ScInAl2N4 (I-4), +2.4% uniaxial strain along [001] | PBEsol | static relative permittivity 10.9
hexagonal InGaO3 (P6_3/mmc, hexagonal), at 6 GPa | PBEsol | static relative permittivity 11.8
cristobalite-type BPO4 (I-4), +1.6% biaxial strain in the (001) plane | PBEsol | static relative permittivity 4.8
Cd2Zn2S3Se (P3m1, trigonal) | PBE (remark: doubtful) | static relative permittivity 10.3
beta-NaFeO2-type lithium indium diselenide | PBEsol | static relative permittivity 8.8; vs experiment: static permittivity 8.5 (orthorhombic)
ordered Sc0.5Al0.5N (Pna2_1, orthorhombic) | r²SCAN | static relative permittivity 11.9
rock-salt zinc oxide | PBE | static relative permittivity 30.3; vs experiment: ZnO (P63mc): static permittivity 8.84
ordered Hf0.5Ti0.5Cl4 (P2, monoclinic), -1.5% uniaxial strain along [001] | PBE+D3(BJ) | static relative permittivity 6.3
ordered HfS1.75Se0.25 (P3m1, trigonal), -1.5% biaxial strain in the (0001) plane | PBE+D3(BJ) (remark: doubtful) | static relative permittivity 32.9
wurtzite magnesium oxide (P6_3mc, hexagonal), +1% biaxial strain in the (11-20) plane | PBEsol | static relative permittivity 6.1; vs experiment: unstrained MgO (phase not stated): static permittivity 9.6 (single crystal, 77 K)
monoclinic zinc tungstate, +1.5% uniaxial strain along [100] | PBEsol | static relative permittivity 18.5; vs experiment: unstrained ZnWO4 (P2/c): static permittivity 15 (microwave permittivity)
ordered In0.5Al0.5N (R3m, rhombohedral), at 6 GPa | PBEsol (remark: doubtful) | static relative permittivity 10.6